* Ga₅N₄Sb (I4̄m2): HSE06 formation energy -0.24 eV per atom
* zinc-blende AlP (F-43m), +1% uniaxial strain along [110]: PBEsol (remark: without LO-TO splitting) highest zone-center phonon 434 cm⁻¹; vs measured: unstrained AlP (zincblende, F-43m): zone-centre TO phonon 54.5 meV, or 440 cm⁻¹
* Pt (P63/mmc): LDA density of states within about 0.2 eV of the Fermi level 1.776 states/eV per atom, mean Fermi velocity 3.354 10⁵ m/s, Drude plasma energy (mean over directions) 6.860 eV, Drude plasma energy (in the basal plane) 7.666 eV, Drude plasma energy (along c) 4.864 eV, resistivity times mean free path, ρλ (mean over directions) 4.574 10⁻¹⁶ Ω m²; vs measured: Pt (Fm-3m): plasma energy 5.1 eV; Pt (fcc, Fm-3m): plasma energy 5.15 eV (optical)
* Ca2CdH6 (Fm-3m): r2SCAN (remark: doubtful) static dielectric constant 155.6
* RbLiZnSe2 (I-4m2): r2SCAN lattice constant a 4.148 Å, lattice constant c 14.16 Å, density 4.303 g/cm³, mean distance to the nearest neighbour 2.737 Å, mean distance from Zn to its 4 nearest neighbours 2.518 Å
* AuIn₃P₂Te₂ (P4̄m2): r2SCAN (remark: without LO-TO splitting) highest zone-center phonon 302 cm⁻¹
* KCd₂InSe₄ (I4̄2m), +3% biaxial strain in the (001) plane, other dimensions held: PBEsol (remark: doubtful: it relaxed to a cell whose proportions differ from the given one's by over 8%) energy relative to the unstrained cell 15.50 meV/atom, mean in-plane stress, positive in tension 2.516 GPa
* normal spinel MgAl₂O₄, -1% uniaxial strain along [110]: LDA calculated smallest direct gap 5.498 eV
* CsPbSb (R3m): PBEsol (remark: doubtful) electron effective mass 0.21 electron masses
* Ca₆ZrSe₈ (Fm3̄m), -2.25% biaxial strain in the (001) plane, other dimensions held: PBEsol calculated band gap 1.41 eV
* Mg2EuAs2 (P-3m1): PBEsol (remark: doubtful) density of states within about 0.2 eV of the Fermi level 1.097 states/eV per atom
* zircon-type LuPO4 (I41/amd): PBEsol elastic constant C44 81.58 GPa, Poisson's ratio (Hill average) 0.301, longitudinal speed of sound in a polycrystal 6.235 km/s, transverse speed of sound in a polycrystal 3.326 km/s, elastic Debye temperature 490.8 K; vs measured: C44 84.6 GPa (Brillouin scattering), Poisson's ratio 0.31 (Hill average of elastic constants measured by Brillouin scattering), longitudinal speed of sound 6.396 km/s (single crystal, Hill average of earlier measured single-crystal elastic constants), transverse speed of sound 3.35 km/s (as a Hill average, from the elastic constants), Debye temperature 495.1 K (single crystal, from elastic constants)
* Li2LaInO4 (I-42m): r2SCAN lowest optical phonon at the zone centre (negative if imaginary) 153.9 cm⁻¹, mean electronic relative permittivity 4.005, long-wavelength refractive index (mean over directions) 2.001, birefringence (extraordinary less ordinary index) 0.010
* monoclinic Cu₂GeS₃ (Cc), +0.5% biaxial strain in the (010) plane: r2SCAN calculated band gap 0.41 eV; vs measured: unstrained Cu2GeS3 (Cc): band gap 1.59 eV (exciton photoluminescence)
* TiCrRu5Ir (Amm2), at 16 GPa: AM05 volume 12.7 Å³ per atom
* VPd2Zn (P4/mmm), on the lattice of VNi2Zn: PBEsol density of states within about 0.2 eV of the Fermi level 0.441 states/eV per atom, mean Fermi velocity 5.095 10⁵ m/s
* Ti₂W₂C₃ (I4/mmm): LAK density of states within about 0.2 eV of the Fermi level 0.479 states/eV per atom
* Sr₄AsBiO (I4mm): r2SCAN (remark: without LO-TO splitting) highest zone-center phonon 309 cm⁻¹
* Cu₂HgZrSe₂Te₂ (Fmm2), +1% biaxial strain in the (100) plane: r2SCAN+D3(BJ) volume 27.0 Å³ per atom
* Ti₄AgSiN₂ (P6̄m2): HSE12s+SOC density of states within about 0.2 eV of the Fermi level 0.329 states/eV per atom
* MgHg₂Zn₂S₅ (I4̄m2): r2SCAN lowest optical phonon at the zone centre (negative if imaginary) 14.19 cm⁻¹
* Sn2TiS3Se3 (P3m1), at 1 GPa: r2SCAN+rVV10 volume 22.7 Å³ per atom
* TaSiP₂ (Amm2): HSE06 calculated band gap 0.00 eV
* NaLiIn₂Se₄ (I4̄): r2SCAN static dielectric constant 8.0
* DyNi4Sn (Cmmm): PET-OMat-S (machine-learned potential) bulk modulus 134 GPa
* Ba₄SeS₅ (Cm): r2SCAN highest zone-centre vibration of the computed cell 427.5 cm⁻¹, energy of mixing from Ba2Se3 and Ba2S3 in the Cmc21 structure 3.544 meV/atom
* GaAlNAs (P3m1), at 9 GPa: TM volume 15.2 Å³ per atom
* V₂GaC MAX phase, +1.2% uniaxial strain along [11-20]: PBEsol density of states within about 0.2 eV of the Fermi level 0.560 states/eV per atom, energy relative to the unstrained cell 1.532 meV/atom, uniaxial stress, positive in tension 3.584 GPa
* HfGeO₄ (I4₁/amd): HSE06 calculated band gap 6.26 eV
* Al₇N₃Sb₄ (R3): PBEsol hole mass (harmonic mean over directions) 0.770 m_e, shear modulus (Hill average) 27.71 GPa, Young's modulus (Hill average) 75.19 GPa, elastic constant C11 147.5 GPa, elastic constant C12 45.43 GPa
* BaMg2Cu2 (Fmmm): r2SCAN density of states within about 0.4 eV of the Fermi level 0.539 states/eV per atom
* MgLa2N2 (I4/mmm): r2SCAN density of states within about 0.2 eV of the Fermi level 0.345 states/eV per atom, Drude plasma energy (mean over directions) 3.085 eV, Drude plasma energy (in the basal plane) 2.268 eV, Drude plasma energy (along c) 4.275 eV, resistivity times mean free path, ρλ (mean over directions) 25.46 10⁻¹⁶ Ω m², resistivity times mean free path, ρλ (in the basal plane) 43.13 10⁻¹⁶ Ω m²